Computed values

xanthoconite (Ag3AsS3), uniaxially strained by -3% along [001] / r2SCAN / V/N: 22 A^3/atom [experimental value: unstrained Ag3AsS3 (C2/c): volume = 21.53 Å³/atom (diffraction)]
NbTi3O8 (C2/m, no. 12), under biaxial strain of -1.2% in the (100) plane / r2SCAN / V/N: 11 A^3/atom
Pt2Ni2SiGe3 (Pm, no. 6), under biaxial strain of +3% in the (010) plane / SevenNet-0 (machine-learned potential) / V/N: 15 A^3/atom
ZnSbAsO (P4/nmm, no. 129) / LDA / V/N: 17 A^3/atom
TaNbW2 (P2/m, no. 10), uniaxially strained by -1% along [100] / PET-MAD-S 1.6 (machine-learned potential) / V/N: 17 A^3/atom
CdHgSe2 (P-4m2, no. 115), under biaxial strain of -0.5% in the (001) plane / PET-OMAD-S (machine-learned potential) / V/N: 28 A^3/atom
CdI2-type MgI2 (P-3m1), +2.4% biaxial strain in the (0001) plane / CHGNet 0.3.0+D3(BJ) (machine-learned potential) / V/N: 34 A^3/atom [experimental value: unstrained MgI2 (P-3m1): volume = 34.18 Å³/atom (150 K, diffraction)]
SnTiS4 (P-3m1, no. 164) / PBE+D3(BJ) / V/N: 20 A^3/atom